Computed values

HfWSe2Te2 (P-6m2, No. 187), As substitutional on Te (AsTe), 1 in 8 / PBE+D3(BJ) / substitution energy E_sub: 0.44 eV
RuMo (P-6m2, No. 187) / DFT (PBE) / lattice parameter a: 2.771 Å / length of lattice vector c: 4.447 Å / D_calc: 11.06 g/cm^3 / average nearest-neighbour interatomic distance: 2.739 Å / minimum atomic pair distance r_min: 2.739 Å
CdSbS2Br (C2/m, No. 12) / DFT (PBEsol) / theoretical widest gap in the density of states around E_F: 1.554 eV / theoretical highest occupied to lowest unoccupied eigenvalue gap: 1.554 eV
zinc-blende HgSe (F-43m) / SevenNet-l3i5 (machine-learned potential) / polycrystalline longitudinal sound velocity: 2.824 km s⁻¹ / shear sound speed (polycrystalline): 1.291 km s⁻¹ / Debye temperature derived from elastic moduli: 138.1 K [experimental value: Debye temperature 151 K (from elastic constants, 10 MHz pulse-echo elastic constants)]
WSnNa2O6 (R-3, No. 148) / HSE06@PBE / theoretical widest gap in the density of states around E_F: 4.665 eV / theoretical highest occupied to lowest unoccupied eigenvalue gap: 4.665 eV
NbTaN2 (P-6m2, No. 187), neutral Ta vacancy defect (VTa), 36-atom cell, from the pure elements / DFT (LDA) / E_f: 3.86 eV
Suzuki-type Li6MgCl8 (Fm-3m), neutral Cl vacancy (5-fold site), 30-atom cell / DFT (PBE) / total magnetic moment per cell: 1 μB / maximum site-projected spin moment: 0.533 μB
Sb4As2PNF2 (Cm) / DFT (r2SCAN) (remark: doubtful: it includes the strain energy of another functional's geometry) / mixing energy relative to Sb2AsPF and Sb2AsNF in the C2/m structure: 30.79 meV per atom
AlN(110) (F-43m, No. 216), 10.8 Å film / DFT (r2SCAN) / ionization potential (IP): 5.81 eV [experimental value: AlN (P63mc): ionisation energy 9.5 eV (air-exposed epitaxial film, unchanged after sputter and anneal, synchrotron ARUPS)]
MoSnSSe3 (Cm, No. 8), 2D slab, 1 layer / DFT (LDA) / work function φ: 5.50 eV
BiGa(001) (P4/nmm, No. 129), 4.7 Å film / DFT (LDA) (remark: doubtful: it includes the strain energy of another functional's geometry) / γ_surf: 0.39 J/m²
NaTaN2 (R-3m), neutral Na vacancy, 28-atom cell, from the pure elements / DFT (PBEsol) (remark: doubtful) / E_f: 2.61 eV
Ga2PAs (R3m, No. 160), neutral Ga vacancy defect (VGa) (next to 1 As and 3 P), 32-atom cell, from the pure elements / DFT (PBEsol) / E_f: 3.74 eV
CsBr (I4/mmm), Te substituting for Br, under -1.5% of biaxial strain in the (001) plane, 1 in 16 / DFT (PBE) (remark: doubtful) / maximum site-projected spin moment: 0.342 μB
CdCaGeP2(11-20) (P63mc, No. 186), 4.0 Å film / DFT (r2SCAN) / ionization potential (IP): 4.53 eV
Ti2Hf(11-20) (P-6m2, No. 187), 4.7 Å film / PW91 (remark: doubtful: it includes the strain energy of another functional's geometry) / γ_surf: 1.87 J/m²
YTlS2(11-20) (R-3m, No. 166), 4.0 Å film / DFT (r2SCAN) / ionization potential (IP): 5.70 eV
Ge2Si3 (C2/m, No. 12) / DFT (PBEsol) / theoretical direct band gap: 0.711 eV
PbSn3SeS3 (P4/mmm, No. 123) / PET-OMat-S (machine-learned potential) / volume per atom: 26.3 Å³/atom
RhLaSi3(100) (I4mm, No. 107), 10.6 Å film / DFT (PBEsol) / average nearest-neighbour interatomic distance: 2.500 Å / separation of the film's two opposite outermost atomic planes: 8.478 Å / minimum atomic pair distance r_min: 2.286 Å
Pd3Li (Pm-3m), (111) surface, 6.7 Å film / DFT (PBE) / average nearest-neighbour interatomic distance: 2.719 Å / separation of the film's two opposite outermost atomic planes: 4.553 Å / minimum atomic pair distance r_min: 2.710 Å
MnFeCoNi (Pmm2), (110) surface, 4.0 Å film / r2SCAN+rVV10 / density of electronic states g(E) within roughly 0.2 eV on either side of the Fermi level: 0.702 states/eV per atom / near-E_F spin polarization: -53.08 % / maximum site-projected spin moment: 3.887 μB
AlIn2Sb3(100) (I-4m2, No. 119), 4.5 Å film / rSCAN / ionization potential (IP): 5.12 eV
YInB2N4 (Cm) / DFT (PBE) / volume per atom: 12.8 Å³/atom